Computed values

rhombohedral Al$_{2}$O$_{3}$ (space group R$\bar{3}$, rhombohedral), Zn$_{Al}$ (site 1 of 3), 1 in 16 / revTPSS (remark: doubtful: it includes the strain energy of another functional's geometry) / ΔE$_{sub}$: 6.43 eV
trigonal LiCaAlF$_{6}$ (space group P312, trigonal), (11$\bar{2}$0)-oriented surface, 10.0 Å film / PBE0@PBE / calculated E$_{g}$ (direct): 9.249 eV; vs experiment: bulk LiCaAlF6 (P-31c): band gap 12.65 eV (single crystal, synchrotron VUV reflection and luminescence excitation spectra)
trigonal Bi$_{3}$TeSe$_{2}$ (space group P3m1, trigonal), neutral v$_{Bi}$ (site 6 of 6), 36-atom cell, from the pure elements / r²SCAN+D4 (remark: doubtful: it includes the strain energy of another functional's geometry) / formation enthalpy: 2.46 eV
trigonal Pb$_{3}$C$_{2}$Ge (space group P3m1, trigonal), (11$\bar{2}$0)-oriented surface, 7.8 Å film / r2SCAN / surface energy: 0.62 J m-2
tetragonal Hf$_{2}$GeSiO$_{8}$ (space group I$\bar{4}$, tetragonal) / SevenNet-l3i5+D3(BJ) (machine-learned potential) / bulk elastic modulus: 235 GPa
trigonal Al$_{2}$GaAs$_{3}$ (space group P3m1, trigonal), (11$\bar{2}$0)-oriented surface, 6.0 Å film / PBEsol / surface energy: 0.81 J m-2
orthorhombic Si$_{2}$SnGe (space group Pmm2, orthorhombic) / PET-OMat-S (machine-learned potential) / volume per atom: 24.7 Å³ per atom
tetragonal Al$_{4}$P$_{3}$As (space group P$\bar{4}$m2, tetragonal), neutral v$_{As}$, under +1.5% of biaxial strain in the (001) plane, 32-atom cell / r2SCAN / largest local magnetic moment (spin contribution): 0.058 μB